{"compound": "monoclinic Hf-Nb compound HfNb4", "space_group": "C2/m", "system": "same cell size and shape as TiNb4", "method": "vdW-DF-cx", "N(E) within ~0.2 eV of E_F [states/eV per atom]": 1.347}
{"compound": "tetragonal Mg-V-Co-Ga compound MgVCo4Ga2", "space_group": "P4/mmm", "method": "r2SCAN", "N(E) within ~0.2 eV of E_F [states/eV per atom]": 0.590, "spin polarization near the Fermi level [%]": 54.67, "largest local magnetic moment (spin contribution) [μ_B]": 0.562}
{"compound": "trigonal Zr6Ge2N", "space_group": "P-31m", "method": "HSE06", "N(E) within ~0.2 eV of E_F [states/eV per atom]": 0.548, "Voigt–Reuss–Hill shear modulus [GPa]": 29.28, "Young's modulus (Voigt–Reuss–Hill average) [GPa]": 80.52, "C11 [GPa]": 188.0, "C12 [GPa]": 61.34, "C13 [GPa]": 67.89}
{"compound": "hexagonal FeGe", "space_group": "P6/mmm", "system": "+0.8% uniaxial strain along [11-20]", "method": "PBEsol", "N(E) within ~0.2 eV of E_F [states/eV per atom]": 0.804, "spin polarization near the Fermi level [%]": -56.27, "largest local magnetic moment (spin contribution) [μ_B]": 1.391, "strain energy E_s [meV atom⁻¹]": 0.618, "uniaxial stress (tension positive) [GPa]": 1.728, "experiment": "unstrained FeGe (hexagonal, P6/mmm): ordered moment = 1.7 μB (for Fe, neutron diffraction)"}
{"compound": "RuPd3Ge4", "space_group": "Pm", "system": "+1% biaxial strain in the (001) plane", "method": "WC", "N(E) within ~0.2 eV of E_F [states/eV per atom]": 0.384}
{"compound": "GeBiS", "space_group": "C2/m", "method": "revTPSS", "N(E) within ~0.2 eV of E_F [states/eV per atom]": 0.168}
{"compound": "InGa2", "space_group": "I4/mmm", "system": "+2% uniaxial strain along [100]", "method": "r2SCAN", "remark": "doubtful: the k-mesh, or the interpolation on it, may be too coarse", "N(E) within ~0.2 eV of E_F [states/eV per atom]": 0.360, "Fermi-surface average of v_F [10⁵ m/s]": 12.44, "strain energy E_s [meV atom⁻¹]": 1.742, "uniaxial stress (tension positive) [GPa]": 0.853}
{"compound": "Cu5Zn4Ga", "space_group": "P4/mmm", "system": "on the lattice of Cu5Zn4Sn", "method": "r2SCAN", "N(E) within ~0.2 eV of E_F [states/eV per atom]": 0.247}
{"compound": "tetragonal La-Au-In compound LaAu4In2", "space_group": "I4/mmm", "method": "HSE12s", "N(E) within ~0.2 eV of E_F [states/eV per atom]": 0.287}
{"compound": "CuAuNiSn2", "space_group": "P3m1", "system": "on the lattice of CuAuAgSn2", "method": "AM05", "N(E) within ~0.2 eV of E_F [states/eV per atom]": 0.402}
{"compound": "Fe3Si", "space_group": "Fm-3m", "system": "-4.5% uniaxial strain along [111]", "method": "r2SCAN", "N(E) within ~0.2 eV of E_F [states/eV per atom]": 0.696, "Fermi-surface average of v_F [10⁵ m/s]": 4.006, "spin polarization near the Fermi level [%]": -37.21, "largest local magnetic moment (spin contribution) [μ_B]": 2.642, "experiment": "unstrained Fe3Si (DO3 ordered, Fm-3m): ordered moment = 1.35 μB (for Fe, polarized neutron diffraction)"}
{"compound": "trigonal Sc2C (scandium carbide)", "space_group": "P-3m1", "method": "HISS", "N(E) within ~0.2 eV of E_F [states/eV per atom]": 0.455, "Fermi-surface average of v_F [10⁵ m/s]": 2.934}
{"compound": "Mn6NiBi2", "space_group": "P-62m", "method": "LDA (VWN)", "remark": "not the ground state", "N(E) within ~0.2 eV of E_F [states/eV per atom]": 1.081, "spin polarization near the Fermi level [%]": -31.52, "largest local magnetic moment (spin contribution) [μ_B]": 3.159}
{"compound": "rhombohedral ordered Ti0.5Hf0.5N", "space_group": "R-3m", "system": "P = 8 GPa", "method": "HSE06", "N(E) within ~0.2 eV of E_F [states/eV per atom]": 0.297, "Fermi-surface average of v_F [10⁵ m/s]": 8.210}
{"compound": "tetragonal La2Au3Al4Ge (lanthanum gold aluminum germanide)", "space_group": "P-4m2", "system": "-1% uniaxial deformation along [100]", "method": "r²SCAN-L", "N(E) within ~0.2 eV of E_F [states/eV per atom]": 0.384}
{"compound": "tetragonal Mg-Sn-Al compound Mg6SnAl", "space_group": "P4/mmm", "method": "HSE06", "N(E) within ~0.2 eV of E_F [states/eV per atom]": 0.345}
{"compound": "tetragonal Sr-Au-Bi compound SrAuBi", "space_group": "P4/nmm", "method": "r2SCAN", "N(E) within ~0.2 eV of E_F [states/eV per atom]": 0.198, "E − E(P-6m2) [meV atom⁻¹]": 83.39}
{"compound": "hexagonal YSiGe", "space_group": "P63/mmc", "method": "r2SCAN", "remark": "doubtful", "N(E) within ~0.2 eV of E_F [states/eV per atom]": 0.477}
{"compound": "tetragonal Yb-Ir-In compound YbIrIn5", "space_group": "P4/mmm", "method": "HSE06", "N(E) within ~0.2 eV of E_F [states/eV per atom]": 0.245}
{"compound": "tetragonal Ir-Pt-Ga compound Ir2PtGa3", "space_group": "P4/mmm", "method": "PBEsol", "N(E) within ~0.2 eV of E_F [states/eV per atom]": 0.507}
{"compound": "rhombohedral Pd-Cu compound Pd3Cu2", "space_group": "R-3m", "method": "PBEsol", "N(E) within ~0.2 eV of E_F [states/eV per atom]": 0.909, "Voigt–Reuss–Hill shear modulus [GPa]": 67.41, "Young's modulus (Voigt–Reuss–Hill average) [GPa]": 180.9, "C11 [GPa]": 302.3, "C12 [GPa]": 139.4, "C13 [GPa]": 128.7}
{"compound": "trigonal W2ReTe4Se2", "space_group": "P3m1", "method": "rVV10", "N(E) within ~0.2 eV of E_F [states/eV per atom]": 0.257}
{"compound": "trigonal Mo-Co-Pt compound Mo4Co3Pt3", "space_group": "P3m1", "method": "PBEsol", "N(E) within ~0.2 eV of E_F [states/eV per atom]": 1.048, "spin polarization near the Fermi level [%]": -20.98, "largest local magnetic moment (spin contribution) [μ_B]": 1.807}
{"compound": "orthorhombic Hf-Rh compound HfRh5", "space_group": "Cmmm", "method": "HSE12s", "N(E) within ~0.2 eV of E_F [states/eV per atom]": 0.680}
{"compound": "rhombohedral Ba-Ag-Al compound BaAgAl2", "space_group": "R-3m", "method": "MS-PBEl", "N(E) within ~0.2 eV of E_F [states/eV per atom]": 0.766, "Fermi-surface average of v_F [10⁵ m/s]": 4.285}
{"compound": "TaMo2S3Se3", "space_group": "Cm", "method": "rev-vdW-DF2", "N(E) within ~0.2 eV of E_F [states/eV per atom]": 0.319}
{"compound": "tetragonal LuScSi (lutetium scandium silicide)", "space_group": "I4/mmm", "method": "PBEsol+SOC", "N(E) within ~0.2 eV of E_F [states/eV per atom]": 1.212}
{"compound": "trigonal Pt-Cu-Al compound PtCu2Al3", "space_group": "P-3m1", "method": "vdW-DF-C09", "N(E) within ~0.2 eV of E_F [states/eV per atom]": 0.230}
{"compound": "tetragonal Np-Pt-Sn compound Np2Pt2Sn", "space_group": "P4/mbm", "method": "HSE06", "N(E) within ~0.2 eV of E_F [states/eV per atom]": 0.416, "spin polarization near the Fermi level [%]": 11.40, "largest local magnetic moment (spin contribution) [μ_B]": 3.565}
{"compound": "orthorhombic LaGaPBi", "space_group": "C2221", "method": "r2SCAN", "remark": "doubtful", "N(E) within ~0.2 eV of E_F [states/eV per atom]": 0.032}
{"compound": "tetragonal BaPbTa2O6 (barium lead tantalum oxide)", "space_group": "P4/mmm", "system": "(001) biaxial strain, ε = +2%", "method": "v2-sregTM", "N(E) within ~0.2 eV of E_F [states/eV per atom]": 0.354}
{"compound": "tetragonal Li4Au3Sb (lithium gold antimonide)", "space_group": "I4/mmm", "method": "LDA", "N(E) within ~0.2 eV of E_F [states/eV per atom]": 0.171}